DFT results

When Au substituting for Si in chalcopyrite MgSiAs2 (I-42d) (6.25% Au) is calculated with r2SCAN (remark: doubtful: the moment doesn't fit the electron count, so bands are partly filled on this k-mesh), the computed largest spacing between adjacent energy levels near the Fermi level is 0.859 eV and the computed electronic gap between occupied and empty levels is 0.000 eV. In experiments on undoped MgSiAs2 (I-42d), the optical gap is 1.83 eV (at an unstated temperature).

We ran evGW@r2SCAN on a Ru atom occupying a Ga lattice site (Ru_Ga) in 3R-CuGaO2 (doped with 25% ruthenium) and found that its computed largest spacing between adjacent energy levels near the Fermi level is 1.476 eV and its computed electronic gap between occupied and empty levels is 1.476 eV. As measured, undoped CuGaO2 (R-3m) has a band gap of 2.55 eV (powder, optical absorption).

When a neutral vacancy on the S sublattice (V_S) in Cs2Al2P2S (C2/m, No. 12) (35-atom supercell) is calculated with HSE06, the computed largest spacing between adjacent energy levels near the Fermi level is 1.504 eV and the computed electronic gap between occupied and empty levels is 1.504 eV.

When a neutral vacancy on the Sr sublattice (V_Sr) (next to 4 Br and 2 Sb) in Sr4SbBr5 (C2/m, No. 12) (30-atom supercell) is calculated with PBEsol, the computed largest spacing between adjacent energy levels near the Fermi level is 0.743 eV and the computed electronic gap between occupied and empty levels is 0.743 eV.

When a neutral Cs vacancy in Cs2GeAs2 (Ibam) (30-atom cell) is calculated with HISS, the computed largest spacing between adjacent energy levels near the Fermi level is 1.560 eV, the computed electronic gap between occupied and empty levels is 0.151 eV, the total spin moment per cell is 1 μB and the largest atomic spin magnetic moment is 0.236 μB.

We ran HSE06 on a Hg atom occupying a Li lattice site (Hg_Li) in NaLi2LaP2 (P-3m1, No. 164) (1 of 18 replaced) and found that its computed largest spacing between adjacent energy levels near the Fermi level is 1.145 eV and its computed electronic gap between occupied and empty levels is 0.000 eV.

We ran r2SCAN on ordered Mg0.25Hg0.75S (P-43m, No. 215) and found that its computed largest spacing between adjacent energy levels near the Fermi level is 0.775 eV and its computed electronic gap between occupied and empty levels is 0.775 eV.

When a neutral vacancy on the Ga sublattice (V_Ga) (site 2 of 4) in InGa4AlSb6 (Pm, No. 6) (24-atom supercell) is calculated with HSE06, the computed largest spacing between adjacent energy levels near the Fermi level is 0.642 eV and the computed electronic gap between occupied and empty levels is 0.000 eV.

We ran r2SCANh on tetradymite-type Bi2Te2Se (R-3m) and found that its computed largest spacing between adjacent energy levels near the Fermi level is 0.948 eV and its computed electronic gap between occupied and empty levels is 0.948 eV. Experimentally, Bi2Te2Se (R-3m) has a band gap of 0.3 eV (kawazulite, rhombohedral tetradymite-type, single crystal, 295 K, infrared reflectance with Kramers-Kronig analysis).

We ran HSE06 on a neutral Sc-on-In antisite (Sc_In) (site 3 of 3) in ordered Sc0.625In0.375N (Cmmm, No. 65) (32-atom supercell) and found that its computed largest spacing between adjacent energy levels near the Fermi level is 1.729 eV and its computed electronic gap between occupied and empty levels is 1.729 eV.

We ran HSE06 on Cl substituting for S in CsCeS2 (R-3m) (1 in 14) (remark: doubtful: the moment doesn't fit the electron count, so bands are partly filled on this k-mesh) and found that its computed largest spacing between adjacent energy levels near the Fermi level is 2.244 eV, its computed electronic gap between occupied and empty levels is 0.000 eV, its total spin moment per cell is 7.25 μB and its largest atomic spin magnetic moment is 0.997 μB.

We ran r2SCAN+rVV10 on an In atom occupying a Mg lattice site (In_Mg) in ringwoodite (Mg2SiO4) (1 of 16 replaced) and found that its computed largest spacing between adjacent energy levels near the Fermi level is 4.084 eV and its computed electronic gap between occupied and empty levels is 0.054 eV. As measured, undoped Mg2SiO4 (forsterite, Pnma) has a band gap of 8.7 eV (300 K, normal-incidence specular reflectance).

We ran HSE06+D3(BJ) on a Cl atom occupying an O lattice site (Cl_O) in AgNCO (P2_1/m, No. 11) (1 of 8 replaced) and found that its computed largest spacing between adjacent energy levels near the Fermi level is 2.748 eV, its computed electronic gap between occupied and empty levels is 0.537 eV, its total spin moment per cell is 1 μB and its largest atomic spin magnetic moment is 0.222 μB.

We ran r2SCAN0 on Cs2NaCeCl6 (Fm-3m, No. 225) (remark: doubtful) and found that its computed largest spacing between adjacent energy levels near the Fermi level is 5.978 eV. Experimentally, Cs2NaCeCl6 (Fm-3m) has an optical gap of 3.52 eV (nanostructure, UV-vis absorption).

When ordered Cd0.875Zn0.125S (Imm2, No. 44) is calculated with evGW0@r2SCAN, the computed largest spacing between adjacent energy levels near the Fermi level is 0.881 eV and the computed electronic gap between occupied and empty levels is 0.881 eV.

When a Tl atom occupying a Zn lattice site (Tl_Zn) (site 2 of 2) in ZnAs2 (P2_1/c, No. 14) (doped with 12.5% thallium) is calculated with r2SCAN+D3(BJ), the computed largest spacing between adjacent energy levels near the Fermi level is 0.383 eV and the computed electronic gap between occupied and empty levels is 0.000 eV. In the lab, undoped ZnAs2 (monoclinic, P21/c) shows a band gap of 1.05 eV (exciton optical spectroscopy).

We ran HSE06 on ordered Ga0.75Al0.25P0.25Sb0.75 (Pmm2, No. 25) and found that its computed largest spacing between adjacent energy levels near the Fermi level is 0.789 eV and its computed electronic gap between occupied and empty levels is 0.789 eV.

We ran HSE06 on In substituting for Zn in KZnSb (P-6m2) (1 in 8) and found that its computed largest spacing between adjacent energy levels near the Fermi level is 0.723 eV and its computed electronic gap between occupied and empty levels is 0.000 eV.

We ran PBE0-1/3 on a Se atom occupying a F lattice site (Se_F) (site 1 of 3) in Na3ScF6 (P2_1/c, No. 14) (1 of 24 replaced) (remark: doubtful) and found that its computed largest spacing between adjacent energy levels near the Fermi level is 3.537 eV.

We ran r2SCAN+rVV10 on In substituting for Al in Ba3AlN3 (P63/m) (1 in 6) and found that its computed largest spacing between adjacent energy levels near the Fermi level is 0.479 eV and its computed electronic gap between occupied and empty levels is 0.479 eV.

When a Bi atom occupying a S lattice site (Bi_S) in ordered Cs1.5K0.5S (P-4m2, No. 115) (1 of 8 replaced) is calculated with HISS, the computed largest spacing between adjacent energy levels near the Fermi level is 1.123 eV, the computed electronic gap between occupied and empty levels is 1.123 eV, the total spin moment per cell is 1 μB and the largest atomic spin magnetic moment is 0.637 μB.

We ran DSH on a neutral Na vacancy in NaHSe (Ama2) (24-atom cell) (remark: doubtful: the run may have ended in a false, metastable or unconverged electronic or spin state) and found that its computed largest spacing between adjacent energy levels near the Fermi level is 3.538 eV, its computed electronic gap between occupied and empty levels is 0.000 eV and its largest atomic spin magnetic moment is 0.045 μB.

We ran HSE06 on a Pb atom occupying a Ba lattice site (Pb_Ba) (11-fold site) in Ba2PN3 (P-1, No. 2) (1 of 12 replaced) and found that its computed largest spacing between adjacent energy levels near the Fermi level is 3.060 eV and its computed electronic gap between occupied and empty levels is 3.060 eV.

When a Ni atom occupying a vanadium lattice site (Ni_V) in trirutile Ta2VO6 (1 of 4 replaced) is calculated with HSE12 (remark: not the ground state), the computed largest spacing between adjacent energy levels near the Fermi level is 2.082 eV, the computed electronic gap between occupied and empty levels is 2.082 eV, the total spin moment per cell is 11 μB and the largest atomic spin magnetic moment is 2.369 μB.